According to PET-OMAD-S (machine-learned potential), InAl3As2P2 (C2, no. 5) has a V/N of 23 Å^3/atom. Experimentally, NbB (Cmcm) has a volume of 11.39 Å³/atom (diffraction). At the MACE-MPA-0 (machine-learned potential) level, CrB-type niobium monoboride shows a V/N of 12 Å^3/atom. At the PET-OMat-S (machine-learned potential) level, Mo6AlPt (Pm-3, no. 200) shows a V/N of 16 Å^3/atom. At the PBE level, Fe3Co2Ni (P-3m1) shows a V/N of 12 Å^3/atom. At the MACE-MPA-0+D3(BJ) (machine-learned potential) level, InGaTeS (R3m, no. 160) shows a V/N of 27 Å^3/atom. According to SevenNet-l3i5 (machine-learned potential), Pt2Cu2TeS3 (I4/mmm, no. 139) has a V/N of 17 Å^3/atom. According to PBE, AlInP6O18 (P1, no. 1) has a V/N of 13 Å^3/atom. According to PBEsol, Mg2Cd6Se4TeS3 (Cm, no. 8) has a V/N of 27 Å^3/atom. At the MACE-MPA-0 (machine-learned potential) level, Pb2Bi2Fe2ZrTiO12 (C2, no. 5) (remark: not the ground state) shows a V/N of 15 Å^3/atom. At the PBE+D4 level, zinc blende aluminum monophosphide (F-43m, no. 216) shows a V/N of 20 Å^3/atom. According to MACE-MPA-0+D3(BJ) (machine-learned potential), lanthanum yttriate (LaYO3) (C2/m, no. 12) has a V/N of 15 Å^3/atom. According to LDA, Al3BN4 (P-43m, no. 215) has a V/N of 9 Å^3/atom. In the lab, CsPbCl3 (Pm-3m) shows a volume of 35.22 Å³/atom (diffraction). At the r2SCAN level, cubic caesium lead chloride shows a V/N of 37 Å^3/atom. At the PBEsol level, LiAgCl2 (P4/mmm) shows a V/N of 19 Å^3/atom. At the rev-vdW-DF2 level, HfSeTe (P3m1, no. 156) shows a V/N of 28 Å^3/atom. According to PBEsol, Fe2Co2PtNi (Amm2, no. 38) has a V/N of 12 Å^3/atom.